First-principles data

HSE06@PBE predicts that Al2 As1 Ga2 Sb3 (Fmm2, No. 42) has a calculated smallest direct gap of 1.155 eV.
As measured, ScN (Fm-3m) has a volume of 11.46 Å³/atom (diffraction). r2SCAN+SOC gives rocksalt scandium nitride an atomic volume of 11.4 Å3/atom.